First-principles data

Q: What does PBEsol give for Li2TiMoO6 [Pmm2]?
A: The calculated lowest direct bandgap is 1.720 eV.

Task: estimate the HSE06@PBE result for a sheet of O3Br.
Answer: calculated lowest direct bandgap 2.599 eV

Experimentally, In0.5Al0.5N (alloy, wurtzite, P63mc) has an optical gap of 2.56 eV (film, sputtered on sapphire, degenerate n-type 10^20-10^21 cm-3, Burstein-Moss shifted).
Task: estimate the SCAN result for ordered In0.5Al0.5N [I-42d].
Answer: calculated lowest direct bandgap 1.788 eV

Task: estimate the PBE+D3 result for K2SeBr6 [Fm-3m] (+1% uniaxial strain along [111]).
Answer: calculated lowest direct bandgap 1.972 eV

In experiments on ZnTe (P63mc), the band gap is 2.3 eV (nanostructure, micro-photoluminescence of single nanowires at room temperature).
Task: estimate the HSE06@PBE result for wurtzite ZnTe.
Answer: calculated lowest direct bandgap 1.935 eV

Experimentally, CaCd2P2 (P-3m1) at ambient pressure has a band gap of 1.58 eV (powder, photoluminescence).
Task: estimate the PBEsol result for CaCd2P2 [P-3m1] (6 GPa).
Answer: calculated lowest direct bandgap 1.140 eV

Experiment gives unstrained MgO (Fm-3m) a band gap of 8.0 eV (probably optical gap).
Q: What does HSE06 give for MgO [F-43m] (lattice fixed to that of ZnO)?
A: The calculated lowest direct bandgap is 5.286 eV.

In experiments on SiC (3C, F-43m), the smallest direct gap is 5.8 eV (X5v-X1c critical point transition, assigned with band calculation, reflectivity).
Q: What does GW (G0W0@PBE) give for 4H-SiC (P63mc symmetry prior to optimization)?
A: The calculated lowest direct bandgap is 4.268 eV.

Q: What does PBEsol give for Ba2ZrTiO6 [P4/mmm] (-1.5% [110] uniaxial strain)?
A: The calculated lowest direct bandgap is 1.938 eV.

Q: What does PBEsol give for PbFBr [P4/nmm] (on the lattice of PbFCl)?
A: The calculated lowest direct bandgap is 2.481 eV.

Q: What does GW (G0W0@PBE) give for scheelite-type SrWO4?
A: The calculated lowest direct bandgap is 6.492 eV.

Q: What does r2SCAN give for Pb2ZrTiO6 [P4mm]?
A: The calculated lowest direct bandgap is 3.328 eV.

Task: estimate the HSE06 result for AgSrLaTeO6 [F-43m].
Answer: calculated lowest direct bandgap 1.435 eV

Task: estimate the r2SCAN result for ordered CdS0.75Te0.25 [P3m1].
Answer: calculated lowest direct bandgap 0.272 eV

Task: estimate the PBE0@PBE result for Cd5SnS2Se4 [P3m1].
Answer: calculated lowest direct bandgap 2.210 eV

Task: estimate the HSE06@PBE result for HgZn2S3 [P3m1] ((0001) biaxial strain, ε = +1%).
Answer: calculated lowest direct bandgap 1.360 eV